{"formula": "GaAl2P2Sb", "sg": "Imm2", "xc": "vdW-DF", "hole effective mass m_h* harmonically averaged over directions [m_e]": 0.201, "G_H [GPa]": 38.84, "Hill Young's modulus E_H [GPa]": 95.98}
{"formula": "WMo3S4Se4", "sg": "P3m1, No. 156", "case": "-1.2% biaxial strain in the (0001) plane", "xc": "GFN1-xTB (tight binding)", "remark": "doubtful: it relaxed to a cell whose proportions differ from the given one's by over 8%", "volume per atom [Å³ per atom]": 18}
{"formula": "MoReS4", "sg": "P-3m1", "case": "at 6 GPa", "xc": "PBE+D3(BJ)", "volume per atom [Å³ per atom]": 16}
{"formula": "BaPtP", "sg": "P213, No. 198", "case": "-3% uniaxial strain along [111]", "xc": "vdW-DF-C09", "DOS within ~0.4 eV of E_F [states/eV per atom]": 0.399}
{"formula": "Hf2ZrVO8", "sg": "Pmm2, No. 25", "xc": "DFT (PBE)", "volume per atom [Å³ per atom]": 11}
{"formula": "IrAgCuIn", "sg": "Pmmm, No. 47", "case": "-1.5% biaxial strain in the (001) plane", "xc": "r2SCAN meta-GGA", "volume per atom [Å³ per atom]": 15}
{"formula": "cuprite Cu2O", "case": "-1.5% uniaxial strain along [001]", "xc": "MACE-MPA-0+D3(BJ) (machine-learned potential)", "remark": "without LO-TO splitting", "maximum zone-center phonon frequency (no LO-TO splitting) [1/cm]": 636, "observed": "unstrained Cu2O (cuprite, Pn-3m): highest zone-centre phonon = 605 cm⁻¹ (single crystal, infrared reflectance with Kramers-Kronig transformation)"}
{"formula": "B6P", "sg": "R-3m, No. 166", "case": "at 4.5 GPa", "xc": "DFT (PBE)", "lowest optical phonon frequency at Γ (imaginary shown as negative) [1/cm]": 329.4, "mean high-frequency relative permittivity": 7.528, "orientationally averaged refractive index in the long-wavelength limit": 2.744, "Δn (n_e − n_o)": -0.002, "observed": "B6P (R-3m) at ambient pressure: refractive index = 2.8 (at 589 nm, in the basal plane, 300 K)"}
{"formula": "θ-TaN", "sg": "P-6m2, No. 187", "case": "+3.6% uniaxial strain along [0001], other dimensions held", "xc": "DFT (PBE)", "lowest optical phonon frequency at Γ (imaginary shown as negative) [1/cm]": 456.1}
{"formula": "In2TeS", "sg": "Fmmm, No. 69", "xc": "PET-MAD-S 1.6 (machine-learned potential)", "remark": "without LO-TO splitting", "maximum zone-center phonon frequency (no LO-TO splitting) [1/cm]": 309}
{"formula": "rhombohedral LaAlO3", "case": "+1.6% uniaxial strain along [1-100]", "xc": "HSE06@PBE", "calculated band-gap energy [eV]": 5.3, "observed": "unstrained LaAlO3 (perovskite, R-3c): band gap = 5.6 eV"}
{"formula": "alpha-Si3N4", "case": "-1% biaxial strain in the (0001) plane", "xc": "DFT (PBEsol)", "calculated band-gap energy [eV]": 4.6, "observed": "unstrained Si3N4 (P31c): optical gap = 5.6 eV (powder, diffuse reflectance edge)"}